Q: What does CHGNet 0.3.0 (machine-learned potential) give for Ba$_{2}$AuIn$_{3}$ in Cm, No. 8 (+1.5% isotropic strain within the (001) plane) (remark: without LO-TO splitting)?
A: The highest zone-center phonon frequency is 74 cm⁻¹.

Task: estimate the r2SCAN+rVV10 result for Cu3Sn in I4/mmm.
Answer: density of states within about 0.2 eV of the Fermi level 0.220 states/eV per atom and mean Fermi velocity 10.36 10⁵ m/s

Q: What does r2SCAN meta-GGA give for cadmium germanium phosphide chalcopyrite?
A: The volume is 22.5 Å³ per atom.
Measurements on it find a volume of 22.15 Å³/atom (diffraction).

Q: What does BLYP give for BaCu$_{2}$HfS$_{4}$ in I222, No. 23 (remark: doubtful: it includes the strain energy of another functional's geometry)?
A: The formation energy is -1.25 eV per atom.

Q: What does GGA-PBEsol give for Au2InScSe3S in P1 (remark: without LO-TO splitting)?
A: The highest zone-center phonon frequency is 343 cm⁻¹.

Task: estimate the DD-RSH-CAM+SOC result for Cs$_{2}$HfCl$_{4}$Br$_{2}$ in C2/m, No. 12.
Answer: computed smallest direct gap 6.735 eV

Task: estimate the rev-vdW-DF2 result for Li$_{2}$CdSnBr$_{6}$ in R3, No. 146 (+1.5% isotropic strain within the (10$\bar{1}$0) plane).
Answer: energy relative to the unstrained cell 1.399 meV/atom and mean in-plane stress, positive in tension 0.536 GPa

Task: estimate the r2SCAN meta-GGA result for AuIn$_{4}$AlTe$_{8}$ in P$\bar{4}$2m, No. 111.
Answer: lowest optical phonon at the zone centre (negative if imaginary) 24.51 cm⁻¹, mean lattice thermal conductivity at 300 K 0.692 W/(m K), lattice thermal conductivity across the c axis at 300 K 0.821 W/(m K) and mean lattice thermal conductivity at 300 K with a single isotope of each element 0.696 W/(m K)

Q: What does r2SCAN meta-GGA give for C$_{5}$Ge$_{2}$Si$_{3}$ in R3m, No. 160?
A: The volume is 11.2 Å³ per atom.

Task: estimate the revTPSS result for MoRuIrO6 in P3m1 (+0.5% biaxial strain in the (0001) plane).
Answer: net magnetic moment 0.21 μB per atom

Task: estimate the optB88-vdW result for LaPdAl in P$\bar{6}$m2, No. 187.
Answer: density of states within about 0.2 eV of the Fermi level 0.865 states/eV per atom and mean Fermi velocity 4.125 10⁵ m/s

Q: What does GGA-PBEsol give for NbPtGa in F$\bar{4}$3m, No. 216?
A: The volume is 17.9 Å³ per atom.

Q: What does r2SCAN meta-GGA give for Ti$_{2}$Cr in Cmcm, No. 63 (-1.5% isotropic strain within the (001) plane)?
A: The lattice constant a is 3.022 Å, the lattice constant b is 12.63 Å, the lattice constant c is 4.661 Å, the density is 5.515 g/cm³, the mean distance to the nearest neighbour is 2.420 Å and the shortest distance from Cr to its first shell of neighbours is 2.414 Å.

Q: What does PET-MAD-S 1.6 (machine-learned potential) give for Nb2RuMo in C2/m (remark: without LO-TO splitting)?
A: The highest zone-center phonon frequency is 232 cm⁻¹.

Q: What does GGA-PBEsol give for Mo$_{2}$CoB$_{2}$ in Immm, No. 71 (+1% isotropic strain within the (001) plane) (remark: without LO-TO splitting)?
A: The highest zone-center phonon frequency is 621 cm⁻¹.

Task: estimate the r2SCAN meta-GGA result for V$_{3}$NbRu$_{2}$ in P4/mmm, No. 123.
Answer: resistivity at 300 K 47.0 μΩ cm

Q: What does GGA-PBEsol give for CaCo2BP in I4mm?
A: The elastic constant C33 is 86.76 GPa, the elastic constant C44 is 82.29 GPa, the Drude plasma energy (mean over directions) is 3.627 eV, the Drude plasma energy (in the basal plane) is 3.272 eV, the Drude plasma energy (along c) is 4.249 eV and the resistivity times mean free path, ρλ (mean over directions) is 16.65 10⁻¹⁶ Ω m².

Task: estimate the r2SCAN meta-GGA result for LaAuSb in P3m1, No. 156.
Answer: formation energy -1.06 eV per atom

Q: What does SCC-DFTB (tight binding) give for hexagonal diamond Si in P63/mmc (+2% biaxial strain in the (11-20) plane, other dimensions held)?
A: The energy relative to the unstrained cell is 11.97 meV/atom and the mean in-plane stress, positive in tension is 4.530 GPa.

Task: estimate the RPA@r2SCAN result for ZnAu$_{3}$ in Pm$\bar{3}$m, No. 221.
Answer: formation energy -0.17 eV per atom

Task: estimate the DFT-LDA result for VTaCSe$_{2}$ in P3m1, No. 156 (+1.5% isotropic strain within the (11$\bar{2}$0) plane).
Answer: density of states within about 0.2 eV of the Fermi level 0.212 states/eV per atom, energy relative to the unstrained cell 3.711 meV/atom and mean in-plane stress, positive in tension 2.518 GPa

Q: What does GGA-PBEsol give for Ba4PoTe3 in Pm-3m (+2.4% biaxial strain in the (001) plane) (remark: without LO-TO splitting)?
A: The highest zone-center phonon frequency is 103 cm⁻¹.

Task: estimate the HSE06+BSE result for K$_{2}$SnTeO$_{6}$ in R3, No. 146.
Answer: binding energy of the lowest direct exciton 1.035 eV and refractive index at 589 nm with excitons 1.893

Q: What does HSE03 give for Hf$_{4}$AsC$_{2}$S in P$\bar{6}$m2, No. 187 (keeping the Hf$_{4}$AuC$_{2}$S lattice)?
A: The computed band gap is 0.00 eV.

Task: estimate the PET-OMAD-S (machine-learned potential) result for NaAlGe in F-43m.
Answer: shear modulus (Hill average) 28.86 GPa, Young's modulus (Hill average) 73.53 GPa, elastic constant C11 103.4 GPa, elastic constant C12 29.66 GPa, elastic constant C44 24.49 GPa and Poisson's ratio (Hill average) 0.274

Task: estimate the r2SCAN+D3(BJ) result for silicon ditelluride in Ibam, No. 72 (-0.75% isotropic strain within the (001) plane).
Answer: volume 34.2 Å³ per atom

Q: What does rVV10 give for In4Al2PBi5 in P3m1?
A: The volume is 35.7 Å³ per atom.

Task: estimate the r2SCAN meta-GGA result for Rb4RuO4 in C2/m (+2.25% shear strain between [100] and [010]).
Answer: largest spin moment on one atom 1.128 μB, energy relative to the unstrained cell 0.274 meV/atom and shear stress 0.182 GPa

Q: What does DFT-LDA give for Rb2NiBr5 in I4mm (on the lattice of Cs2NiBr5)?
A: The largest spin moment on one atom is 0.604 μB.

Task: estimate the PET-MAD-S 1.6 (machine-learned potential) result for K$_{3}$AlP$_{2}$ in Ibam, No. 72 (+2.4% isotropic strain within the (001) plane).
Answer: energy relative to the unstrained cell 4.574 meV/atom and mean in-plane stress, positive in tension 0.997 GPa

Q: What does AM05 give for B3N2P in I-4m2 (+1.5% uniaxial strain along [100])?
A: The energy relative to the unstrained cell is 2.920 meV/atom and the uniaxial stress, positive in tension is 8.233 GPa.

Q: What does GGA-PBEsol give for MgCdHgSe$_{3}$ in P3m1, No. 156?
A: The computed band gap is 0.21 eV.